- cubic Tb3Al (#221), -2% uniaxial strain along [111]: PBE DOS within ~0.2 eV of E_F 4.123 states/eV per atom, average band velocity magnitude at E_F 0.782 10⁵ m/s, spin polarisation in the vicinity of the Fermi level -72.01 %, largest local magnetic moment (spin contribution) 5.743 μ_B, total energy per atom referenced to zero strain 2.820 meV per atom, uniaxial stress (tension positive) -1.736 GPa
- Sc4Fe2InAl (Pmmm): PW91 V/N 18.1 Å^3/atom
- hexagonal InScS3 (#194): PBE0 calculated minimum direct energy gap 2.540 eV
- B1 LaS: PBE DOS within ~0.2 eV of E_F 0.562 states/eV per atom, average band velocity magnitude at E_F 7.013 10⁵ m/s
- orthorhombic AlBAs2 (#25): rev-vdW-DF2 calculated minimum direct energy gap 0.540 eV
- hexagonal Pd6GeSi2 (#174), at 9 GPa: PBEsol V/N 13.6 Å^3/atom
- hexagonal MoReTe4 (#187): rev-vdW-DF2 lattice parameter a 3.588 Å, lattice parameter c 13.72 Å, density ρ 8.602 g/cm³, mean distance to the closest neighbouring atom 2.719 Å
- α-SnCN2H5I3 (#38): LDA V/N 19.5 Å^3/atom [experiment: volume 21.13 Å³/atom (340 K, diffraction)]
- La2FeTiO6 (P4/mmm): PBEsol DOS within ~0.2 eV of E_F 0.395 states/eV per atom, spin polarisation in the vicinity of the Fermi level -59.56 %
- tetragonal RbFeBr4 (#123): LDA (remark: doubtful: it includes the strain energy of another functional's geometry) enthalpy of formation -1.09 eV atom⁻¹
- monoclinic Mg2CdZn3O6 (#8), -2.25% uniaxial strain along [001]: r2SCAN (remark: without LO-TO splitting) highest Γ-point phonon frequency 592 cm-1
- monoclinic GeC3O8 (#5), +3% uniaxial strain along [100], other dimensions held: r2SCAN harmonic mean of the directional hole effective masses 2.062 m_e, total energy per atom referenced to zero strain 3.444 meV per atom, uniaxial stress (tension positive) 4.830 GPa
- trigonal Cu2InGaO4 (#164), -1% biaxial strain in the (10-10) plane: PBE V/N 12.7 Å^3/atom
- hexagonal InAlO3 (#194): HSE06@PBE calculated minimum direct energy gap 4.549 eV
- 2H-WS2 (#194): rev-vdW-DF2 (remark: without LO-TO splitting) highest Γ-point phonon frequency 430 cm-1 [experiment: highest zone-centre phonon 438.3 cm⁻¹ (powder, 300 K, infrared reflectance)]
- monoclinic In3AlN4 (#8), +1.5% biaxial strain in the (001) plane, other dimensions held: PBEsol harmonic mean of the directional hole effective masses 0.152 m_e, total energy per atom referenced to zero strain 6.341 meV per atom, half-trace of the in-plane stress tensor (compression negative) 4.727 GPa